First-principles data

## Y₂LaNC₂ in P3̄m1, No. 164
GGA-PBEsol results
frequency of the lowest Γ-point optical mode (negative values denote imaginary frequencies): 106.8 cm-1

## Al4P3Sb in Pmm2
HSE06 results
highest zone-center phonon frequency of the computed cell: 438.8 cm-1

## KHBr₂ in R3̄m, No. 166
r²SCAN results
m_e*: 0.44 mₑ

## Ni₅Ge in Cmmm, No. 65, on the lattice of Ni5Si
GGA-PBEsol results
remark: without LO-TO splitting
highest optical phonon frequency at Γ: 321 cm-1

## Ga₂Ti₆N in I4/mmm, No. 139
HSE06 results
calculated bandgap energy: 0.00 eV

## NaSbSe2 in R-3m, +1.5% biaxial strain in the (11-20) plane, other dimensions held
GGA-PBEsol results
calculated bandgap energy: 0.54 eV
experimental value: unstrained NaSbSe2 (Fm-3m): band gap 1.3 eV (298 K, approximate)

## Pd₂CoAuAs₂ in P4̄m2, No. 115
r²SCAN results
DOS near E_F (about ±0.2 eV): 0.442 states/eV per atom
near-E_F spin polarization: 28.25 %
maximum site-projected spin moment: 1.682 μ_B

## La₂H₂ClI₃ in P3m1, No. 156
r2SCAN+D3(BJ) results
atomic volume: 28.2 Å³/atom

## AlInNa₂Se₄ in I4̄, No. 82
TASK results
reciprocal of the direction-averaged inverse hole effective mass: 0.853 mₑ

## NbS in P-6m2
HSE06 results
atomic volume: 15.3 Å³/atom
experimental value: volume 15.55 Å³/atom (diffraction)

## TiPtSi in F-43m, at 6 GPa
MACE-MPA-0 (machine-learned potential) results
atomic volume: 16.6 Å³/atom

## GaIn₂P₃ in R3, No. 146
OFR2 results
calculated bandgap energy: 0.85 eV